B3LYP gives indium gallium scandium nitride (In$_{2}$GaScN$_{4}$) in P3m1, No. 156 a computed electronic band gap of 2.40 eV. revPBE gives Ce2BiO2 in I4/mmm a magnetization M of 0.22 μB/atom. CHGNet 0.3.0 (machine-learned potential) predicts that cobalt nickel silicide (CoNi$_{3}$Si$_{8}$) in C2/m, No. 12 (under biaxial strain of +2% in the (100) plane) has an average volume per atom of 13.2 Å3/atom. DFT (PBE) predicts that B1 CaS has a computed smallest valence-to-conduction band gap at the same k-point of 3.210 eV. In experiments on CaS (Fm-3m), the smallest direct gap is 5.3 eV. DFT (PBEsol) gives wurtzite BN (under biaxial strain of +1.5% in the (10$\bar{1}$0) plane) (remark: without LO-TO splitting) a highest phonon wavenumber at q = 0 (without LO–TO splitting) of 1097 cm^-1. In the lab, unstrained BN (hexagonal, P63/mmc) shows a highest zone-centre phonon of 1370 cm⁻¹ (Lorentz oscillator parameters from literature infrared data). revPBE gives RuIrCo in P3m1 a magnetization M of 0.00 μB/atom. DFT (PBEsol) gives HfMo$_{5}$CN$_{5}$ in P3m1, No. 156 (under biaxial strain of -0.75% in the (0001) plane) a computed electronic band gap of 0.00 eV. DFT (PBEsol) predicts that Cs$_{2}$SnGeBr$_{6}$ in P4/m, No. 83 (remark: doubtful: the gap is so narrow that the bands may be inverted) has a directional harmonic mean hole mass ⟨1/m$_{h}$*⟩⁻¹ of 0.037 m_e. r2SCAN+D3(BJ)-ATM predicts that InGaO3 in R32 has a ΔH$_{f}$ of -1.94 eV/atom. DFT (PBE) predicts that Zn$_{4}$Se$_{2}$STe in Pm, No. 6 (under biaxial strain of +0.75% in the (010) plane) has a directional harmonic mean hole mass ⟨1/m$_{h}$*⟩⁻¹ of 0.244 m_e. PET-MAD-S 1.6 (machine-learned potential) predicts that C49 TiSi2 in Cmcm has an average volume per atom of 14.1 Å3/atom. Experimentally, TiSi2 (Fddd) has a volume of 14.14 Å³/atom (diffraction). PBE+D3(BJ) gives Mo$_{4}$SSe$_{4}$Te$_{3}$ in P3m1, No. 156 (under biaxial strain of +1% in the (0001) plane) a strain energy per atom of 2.572 meV per atom and a half-trace of the in-plane stress tensor (compression negative) of 1.918 GPa.